r²SCAN+rVV10 run on GeSc2Te4 (No. 166), +1% (0001) biaxial strain finished: relative change in the (0001) interplanar spacing = -0.673 %
PET-OMat-S+D3(BJ) (machine-learned potential) run on Al3Co3VNb2Li3 (No. 44) finished: S-wave velocity of the polycrystalline material = 4.122 km/s, Debye temperature Θ_D from the average sound velocity = 588.3 K
DFT-LDA run on Ba2PbGeO6 (P21) finished: calculated VBM–CBM gap = 1.62 eV
PET-OMat-S (machine-learned potential) run on HfCo2Si2 (No. 139), +2% biaxial strain parallel to (110), zero out-of-plane strain finished: E_strained − E_unstrained = 14.06 meV/atom, direction-averaged in-plane stress σ_ip (positive for tension) = 8.052 GPa
DFT-LDA run on Hg2Cd2STe3 (No. 156) finished: calculated VBM–CBM gap = 0.00 eV
r²SCAN+rVV10 run on AlIn3SbAs3 (No. 38) finished: ΔH_f = -0.35 eV atom⁻¹
HSE06 hybrid DFT run on In3Pd2Mg (No. 191) finished: mean density of states in a window of roughly ±0.2 eV centred on E_F = 0.302 states/eV per atom, C11 = 63.78 GPa, C12 = 80.33 GPa, C13 = 75.97 GPa, C33 = 152.6 GPa, C44 = 46.05 GPa
HSE06 hybrid DFT run on GaHg3Sr (No. 107), uniaxially strained by -0.75% along [100] finished: mean density of states in a window of roughly ±0.2 eV centred on E_F = 0.368 states/eV per atom, E_strained − E_unstrained = 0.268 meV/atom, uniaxial stress (+ tensile, − compressive) = -0.462 GPa
DFT (PBEsol) run on low-temperature orthorhombic CuLa2O4 finished: average volume per atom = 13.3 A^3/atom; vs experiment: volume 13.63 Å³/atom (diffraction)
HSE12 run on GaIn2Sb3 (No. 156) finished: calculated E_g^dir = 0.386 eV
DFT (PBEsol) run on CdCuAgSiSe4 (No. 82), uniaxially strained by +3.6% along [110] finished: E_strained − E_unstrained = 5.351 meV/atom, uniaxial stress (+ tensile, − compressive) = 2.065 GPa
r²SCAN+D3(BJ) run on CuSiSO2 (No. 26) (remark: without LO-TO splitting) finished: top zone-centre optical mode = 960 cm-1
r2SCAN meta-GGA run on AlCd2 (No. 189) finished: average volume per atom = 21.0 A^3/atom
r²SCANh run on cotunnite-type CaF2 finished: calculated VBM–CBM gap = 9.71 eV; vs experiment: CaF2 (Fm-3m): band gap 11.8 eV
Hartree-Fock run on LuSbO4 (No. 65) finished: calculated E_g^dir = 11.87 eV
DFT-LDA run on GaCu2Pt3 (No. 10) finished: calculated VBM–CBM gap = 0.00 eV